{"compound": "monoclinic WO3", "space_group": "P21/c", "system": "-2% uniaxial strain parallel to [100]", "method": "r2SCAN+rVV10", "cell volume per atom [A^3/atom]": 13, "experiment": "unstrained WO3 (P21/c): volume 13.24 Å³/atom (diffraction)"}
{"compound": "Ga2SnI6", "space_group": "R3", "method": "SevenNet-0+D3(BJ) (machine-learned potential)", "cell volume per atom [A^3/atom]": 39}
{"compound": "potassium sodium niobium oxide (KNaNb2O6)", "space_group": "R3m", "method": "DFT-PBEsol", "cell volume per atom [A^3/atom]": 13}
{"compound": "Bi2S2Se", "space_group": "R-3m", "system": "+0.8% uniaxial strain parallel to [1-100]", "method": "PET-OMat-S+D3(BJ) (machine-learned potential)", "cell volume per atom [A^3/atom]": 27}
{"compound": "Zn7Se6Te", "space_group": "Imm2", "method": "DFT-r2SCAN", "cell volume per atom [A^3/atom]": 24}
{"compound": "barium magnesium silicide (Ba2Mg3Si)", "space_group": "R-3m", "method": "HSEsol", "cell volume per atom [A^3/atom]": 29}
{"compound": "4H-Ge", "space_group": "P63/mmc", "system": "initial space group P63/mmc", "method": "Tersoff (force field)", "cell volume per atom [A^3/atom]": 23, "experiment": "Ge (Fd-3m): volume 22.63 Å³/atom (diffraction)"}
{"compound": "Hf2TaC3", "space_group": "P-3m1", "method": "DFT-PBEsol", "cell volume per atom [A^3/atom]": 12}
{"compound": "Mg2Zn2SSe3", "space_group": "R3m", "method": "DFT-PBEsol", "cell volume per atom [A^3/atom]": 23}
{"compound": "rubidium sodium lithium antimonide (RbNaLiSb)", "space_group": "R3m", "method": "DFT-HSE06", "cell volume per atom [A^3/atom]": 36}
{"compound": "magnesium cadmium oxide (Mg2CdO3)", "space_group": "P-3m1", "system": "under 2 GPa pressure", "method": "PET-OMat-S (machine-learned potential)", "cell volume per atom [A^3/atom]": 11}
{"compound": "nickel palladium platinum antimonide (Ni2PdPt3Sb6)", "space_group": "R-3", "method": "OFR2", "cell volume per atom [A^3/atom]": 19}
{"compound": "Ti-Nb-Fe-Pd compound TiNb2Fe2Pd", "space_group": "I4mm", "method": "MACE-MPA-0 (machine-learned potential)", "cell volume per atom [A^3/atom]": 15}
{"compound": "antiperovskite Ca3SnO", "space_group": "Pm-3m", "system": "-3% uniaxial strain along [111]", "method": "r2SCAN+SOC", "cell volume per atom [A^3/atom]": 22, "experiment": "unstrained Ca3SnO (Pm-3m): volume 22.59 Å³/atom (diffraction)"}
{"compound": "TmBi2O4Br", "space_group": "P4/mmm", "system": "under biaxial strain of +0.75% in the (001) plane", "method": "DFT-PBEsol", "cell volume per atom [A^3/atom]": 17, "experiment": "unstrained TmBi2O4Br (P4/mmm): volume 16.95 Å³/atom (diffraction)"}
{"compound": "cesium gold mercury telluride (CsAuHgTe2)", "space_group": "Cmme", "method": "DFT-r2SCAN", "cell volume per atom [A^3/atom]": 38}
{"compound": "trirutile ZnTa2O6", "method": "MACE-MPA-0 (machine-learned potential)", "cell volume per atom [A^3/atom]": 12, "experiment": "ZnTa2O6 (Pbcn): volume 11.32 Å³/atom (diffraction)"}
{"compound": "Y-Zr-Zn compound YZrZn6", "space_group": "P-6m2", "method": "MACE-MPA-0 (machine-learned potential)", "cell volume per atom [A^3/atom]": 18}
{"compound": "chalcopyrite ZnGeP2", "space_group": "I-42d", "system": "under biaxial strain of +1% in the (110) plane", "method": "HSEsol+SOC", "cell volume per atom [A^3/atom]": 20, "experiment": "unstrained ZnGeP2 (I-42d): volume 20.05 Å³/atom (diffraction)"}
{"compound": "PbSnSSe", "space_group": "R3m", "system": "under biaxial strain of -2% in the (0001) plane", "method": "DFT-r2SCAN", "cell volume per atom [A^3/atom]": 26}
{"compound": "cesium potassium silver oxide (CsKAg2O4)", "space_group": "C2", "method": "DFT (LDA)", "remark": "doubtful: it relaxed to a cell whose proportions differ from the given one's by over 8%", "cell volume per atom [A^3/atom]": 21}
{"compound": "BaCu2Al", "space_group": "R-3m", "method": "DFT-HSE06", "cell volume per atom [A^3/atom]": 24}
{"compound": "Cs2PbSe2O8", "space_group": "R-3m", "method": "DFT-PBEsol", "cell volume per atom [A^3/atom]": 18}
{"compound": "RbCsMgBrCl3", "space_group": "I4mm", "system": "+2% biaxial strain in the (001) plane", "method": "SCAN+rVV10", "cell volume per atom [A^3/atom]": 31}